First-principles data

zinc-blende ZnS in F-43m, at 3 GPa
functional: PBEsol
hole mass (harmonic mean over directions): 0.358 m_e
shear modulus (Hill average): 34.04 GPa
Young's modulus (Hill average): 91.03 GPa
elastic constant C11: 119.9 GPa
elastic constant C12: 79.82 GPa
observed: ZnS (F-43m) at ambient pressure: shear modulus 31.5 GPa (295 K, Voigt-Reuss-Hill average of measured elastic constants), C12 65.3 GPa (single crystal, 300 K); ZnS (zincblende, F-43m) at ambient pressure: hole mass 0.59 m_e (300 K), Young's modulus 75 GPa, C11 103.2 GPa (293 K, resonance method)

antifluorite Na2S, +2% biaxial strain in the (001) plane
functional: PET-OMAD-S (machine-learned potential)
volume: 24 Å³ per atom
observed: unstrained Na2S (Fm-3m): volume 23.39 Å³/atom (diffraction)

MgGeN2 in P3m1, -3% biaxial strain in the (0001) plane
functional: PBEsol
mean electron mass: 0.17 electron masses

half-Heusler YNiBi
functional: PBEsol
shear modulus (Hill average): 55.26 GPa
Young's modulus (Hill average): 137.8 GPa
elastic constant C11: 185.2 GPa
elastic constant C12: 43.23 GPa
elastic constant C44: 46.72 GPa
Poisson's ratio (Hill average): 0.246